DFT results

Calculations on the gas-phase reaction ZrCl4(OMe2) → ZrCl4 + Me2O with a collision-limit estimate on r2SCAN-D4//PBE0-D3(BJ) (remark: not checked against measurements) yield a log10 of an upper bound on the high-pressure rate constant in s⁻¹ at 200 °C of 10.4, a log10 of an upper bound on the high-pressure rate constant in s⁻¹ at 300 °C of 11.6 and a log10 of an upper bound on the high-pressure rate constant in s⁻¹ at 400 °C of 12.5.
With LAK on r2SCAN geometries, we obtain for an O atom (neighbours In at 2.10 Å (which has 4 O), In at 2.15 Å (5 O), In at 2.18 Å (5 O), Zn at 2.38 Å (5 O); 2.52 Å from the defect) at interstitial H (charge 0; as H on metal; nearest metals Zn at 1.8 Å, In at 2.1 Å, In at 2.7 Å, Ga at 3.2 Å and In at 3.5 Å) in amorphous InGaZnO4 (cooled at 270 K/ps) (remark: a learned potential made the glass; the structure isn't a minimum in HSE06; this form is never the stable one in HSE06) a ¹⁷O a_iso of -27.0 MHz, a ¹⁷O hyperfine tensor eigenvalue closest to zero of -6.1 MHz, a principal value of A(¹⁷O) with the second-largest magnitude of -6.5 MHz and a ¹⁷O hyperfine principal value (largest in magnitude) of -68.4 MHz.
Calculations on an extra Na atom in hydrogenated amorphous silicon nitride (SiN:H) with 20% H (charge +1, Fermi level at mid-gap, mean over cells' lowest sites) with DD-PBE0 on r2SCAN geometries (remark: not checked against measurements; the glass is a bond-switching model; the guest binds to a flaw of the glass in some cells) yield a solution energy referenced to the isolated Na atom of -2.16 eV.
Experiment gives SrCu2Sb2 (P4/nmm) a = 4.516, c = 10.901 Å (CaBe2Ge2-type tetragonal, 300 K, powder XRD). With r2SCAN, we obtain for tetragonal strontium copper antimonide (SrCu2Sb2) (P4/nmm, #129) an a of 4.562 Å and a c lattice constant of 10.773 Å.